First-principles data

evGW0@r²SCAN predicts that ordered CoPSe0.25S0.75 (R3) (-1.2% biaxial strain in the (10-10) plane) has a theoretical Eg (direct) of 1.804 eV.
When BN (hexagonal (h-BN), P63/mmc) is measured, the smallest direct gap is 6.45 eV (film, doped, 300 K, photocurrent excitation spectroscopy). GW (G0W0@HSE06) gives hexagonal BN a theoretical Eg (direct) of 6.899 eV.
As measured, SiC (cubic, F-43m) at ambient pressure has a smallest direct gap of 6.0 eV (300 K). HSE06 hybrid DFT predicts that SiC (Imm2) (at 2 GPa) has a theoretical Eg (direct) of 2.476 eV.
BLYP predicts that Cu2MgSiSeTe3 (Cm) has a theoretical Eg (direct) of 0.700 eV.
HSE06 hybrid DFT predicts that K2TiCl6 (P-3m1) has a theoretical Eg (direct) of 3.358 eV.
HSE06 hybrid DFT gives MgZrIrAl (F-43m) (on the lattice of MgZrIrIn) a theoretical Eg (direct) of 1.812 eV.
HSE06 hybrid DFT gives Ga2B2As3Sb (R3m) (on the lattice of Ga2B2P3Sb) a theoretical Eg (direct) of 0.912 eV.
DD-r²SCANH gives Na3ClBr2 (P-3m1) a theoretical Eg (direct) of 7.411 eV.
HSE06 hybrid DFT predicts that Ga5AlSb6 (P31m) has a theoretical Eg (direct) of 0.756 eV and a hole effective mass (harmonic mean over directions) of 0.120 m_0.
r2SCAN meta-GGA gives HfSnO4 (Cmmm) a theoretical Eg (direct) of 3.048 eV.
DD-r²SCANH gives NaPbIrH6 (P3m1) a theoretical Eg (direct) of 3.813 eV.
DFT (PBEsol) predicts that MgAl2TiO6 (R3) (-1.2% uniaxial strain along [0001]) has a theoretical Eg (direct) of 3.580 eV.
DD-PBE0 gives Sr3SeTe2 (P-3m1) a theoretical Eg (direct) of 3.435 eV.
mTASK predicts that Mg3ZnO4 (C2/m) (-0.8% biaxial strain in the (010) plane) has a theoretical Eg (direct) of 5.910 eV.
SCAN0 gives K2MgH4 (I4/mmm) a theoretical Eg (direct) of 5.942 eV.
evGW@r²SCAN predicts that TiSe2Br2 (C2/m) has a theoretical Eg (direct) of 2.514 eV.
HISS predicts that La4TeSe3At4 (Cm) has a theoretical Eg (direct) of 3.285 eV.
DD-RSH-CAM gives RbYSeTe (R3m) a theoretical Eg (direct) of 3.389 eV.
DFT-LDA gives ordered Sc0.5Al0.25Ga0.25N (C2/m) a theoretical Eg (direct) of 1.521 eV.
TASK predicts that AsSeBr (P21/m) (on the lattice of AsSeCl) has a theoretical Eg (direct) of 1.519 eV.
r²SCAN+D3(BJ) predicts that LiAlS2 (P-4m2) has a theoretical Eg (direct) of 3.821 eV.
QSGW gives chalcopyrite BeSiN2 (I-42d) a theoretical Eg (direct) of 5.905 eV.
HSE06 hybrid DFT gives Na2Li2TiO4 (C2/m) a theoretical Eg (direct) of 4.235 eV.
HSE06 hybrid DFT gives ordered Fr3OI0.5Br0.5 (P-6m2) a theoretical Eg (direct) of 2.403 eV.
HSE06 hybrid DFT predicts that ordered BeHg0.5Zn0.5Se2 (Cm) (+3.6% shear strain between [100] and [010]) has a theoretical Eg (direct) of 2.052 eV.
In experiments on unstrained Cu4TiSe4 (cubic, sulvanite-related 2x2x2 superstructure, F-43c), the smallest direct gap is 1.31 eV (powder, diffuse reflectance). r2SCAN meta-GGA predicts that Cu4TiSe4 (I-42m) (on the lattice of Cu4TiS4) has a theoretical Eg (direct) of 1.705 eV.
HSEsol predicts that Hg2Mn2S3Te (Pm) has a theoretical Eg (direct) of 0.644 eV and a largest atomic spin magnetic moment of 4.391 μB.
HSE06 hybrid DFT gives NaInGeO4 (I-4) a theoretical Eg (direct) of 4.442 eV.
HSE06 hybrid DFT gives ordered Mg0.75Cd0.25O (P3m1) (on the lattice of Mg3ZnO4) a theoretical Eg (direct) of 2.624 eV.
Hartree-Fock gives AgVF6 (C2/m) (+2% uniaxial strain along [010], other dimensions held) a theoretical Eg (direct) of 10.68 eV.
r2SCAN meta-GGA predicts that MgCu2GeSe4 (I-42m) (-1.5% uniaxial strain along [001]) has a theoretical Eg (direct) of 0.500 eV.
HSE06 hybrid DFT gives InAlPSb (R3m) (-1.2% uniaxial strain along [1-100]) a theoretical Eg (direct) of 0.196 eV, an E_strained − E_unstrained of 1.179 meV/atom and a uniaxial stress (tension positive) of -1.117 GPa.